Within LDA (VWN), CoNiSi₄ (cobalt nickel silicide) (R3̄m) (+2% biaxial (0001) strain at constant perpendicular cell length) is found to have a computed band gap of 0.00 eV.
Sn₂Ge₂Se₂TeS (Pm) was studied in PBE, where its computed band gap equals 0.49 eV.
Fe2PtNi2 (R-3m) was studied in PBEsol, where its computed band gap equals 0.00 eV.
NaAlO₂ (sodium aluminum oxide) (Fd3̄m) was studied in vdW-DF-cx, where its computed band gap equals 1.51 eV.
hexagonal WO3 (P6/mmm) (-1% uniaxial strain along [11-20]) was studied in HSE06@PBE, where its computed band gap equals 2.17 eV. Experiment gives WO3 (P6/mmm) a band gap of 2.81 eV (nanostructure, UV-vis diffuse reflectance).
B3 AgCl was studied in GW (G0W0@PBE), where its computed band gap equals 2.82 eV. In the lab, AgCl (rock-salt, Fm-3m) shows a band gap of 3.3 eV (indirect).
ScAlN2 (P3m1) (-3.6% uniaxial strain along [11-20]) was studied in GW (G0W0@PBEsol), where its computed band gap equals 4.27 eV.
Hf₂N₂S (P3̄m1) was studied in HSE06@PBE, where its computed band gap equals 1.85 eV.